calcium magnesium gallium nitride CaMg2GaN3 (P6_3/mmc)
functional: r2SCAN meta-GGA
net moment: 0.00 μB/atom

silver fluoride Ag3F2 (C2/m)
functional: HSE06 hybrid DFT
volume: 17.0 Å³/atom

lithium scandium sulfide LiScS2 (R-3m)
functional: HSE06 hybrid DFT
bulk modulus in HSE06: 59 GPa
shear modulus in HSE06: 39 GPa
Young's modulus in HSE06: 95 GPa

Y2MgF8 (C2/m)
functional: HSE06 hybrid DFT
calculated least direct gap: 9.57 eV

intermetallic LaPdAl2 (Cmcm), element: H
functional: r2SCAN meta-GGA
mean binding energy of H in the voids: 0.72 eV per atom
swelling on filling with H: 3.1 %
energy above rivals once filled with H: -18 meV per atom
size of the change of volume for each H atom added: 1.3 Å³
mean binding energy of the H that fills it: 0.72 eV

yttrium gold silicide YAu2Si2 (I4/mmm), without spin polarization
functional: r2SCAN meta-GGA
density: 9.74 g/cm³
cohesive energy: 4.66 eV/atom
states at Fermi level: 0.231 per eV per atom

zinc chromium titanium oxide ZnCr2TiO6 (R3)
functional: r2SCAN+U
net moment: 0.60 μB/atom

manganese chromium oxide Mn2CrO6 (P2_1/c)
functional: r2SCAN+U
energy of formation: -1.90 eV/atom

SrAl4Te7 (Pmn21)
functional: r2SCAN meta-GGA
electronic permittivity by r2SCAN: 6.50

CdC2O4 (P21/c)
functional: HSE06 hybrid DFT
volume: 12.3 Å³/atom
experimental value: volume = 11.66 Å³/atom (293 K, diffraction)

GdPt4Tl (F-43m)
functional: r2SCAN meta-GGA
volume: 18.6 Å³/atom

TlB3O5 (C2/c)
functional: r2SCAN+rVV10
shear modulus: 48 GPa
Young's modulus: 120 GPa

CuHCl2F (Pnma)
functional: DFT (PBEsol)
largest atomic moment: 0.27 μB
magnetisation: 0.00 T
size of the spin polarisation at Fermi level: 0.0 %
lead of parallel spins over the best other order: -5 meV per magnetic atom

intermetallic LuIn4 (Cmmm)
functional: r2SCAN meta-GGA
volume: 24.2 Å³/atom

lead thorium fluoride PbThF6 (I4_1/a)
functional: r2SCAN+rVV10
volume: 15.9 Å³/atom

K2VAsO5 (Pmc2_1)
functional: r2SCAN meta-GGA
net moment: 0.00 μB/atom

Ne2MoS2 (P-3m1)
functional: r2SCAN+rVV10
density: 3.58 g/cm³
energy above competing phases: 10 meV/atom
cohesive energy: 3.04 eV/atom

europium magnesium silicide EuMg2Si2 (P4/mmm)
functional: r2SCAN meta-GGA
largest atomic moment: 6.77 μB
magnetisation: 0.00 T
size of the spin polarisation at Fermi level: 0.0 %
lead of parallel spins over the best other order: -4 meV per magnetic atom

NaTaO2 (P-6m2)
functional: the learned potential PET-MAD, at its own relaxed structure and not DFT's
volume, as a learned potential alone relaxes it: 10.92 Å³ per atom
formation energy, as a learned potential alone relaxes it: -2.471 eV per atom
energy above rivals, as a learned potential alone relaxes it: 9 meV per atom

hafnium oxide HfO2 (P-43m)
functional: HSE06 hybrid DFT
net moment: 0.00 μB/atom

Sr8Fe2As2S7 (C2/m)
functional: r2SCAN+rVV10
energy of formation: -1.97 eV/atom

cesium cadmium antimonide Cs4CdSb2 (R-3m)
functional: DFT (PBE)
calculated least direct gap: 0.93 eV

thorium manganese silicide ThMnSi3 (I4mm)
functional: r2SCAN meta-GGA
volume: 17.2 Å³/atom

nickel phosphide Ni3P4 (P2_1/c)
functional: DFT (PBE)
calculated band gap: 0.00 eV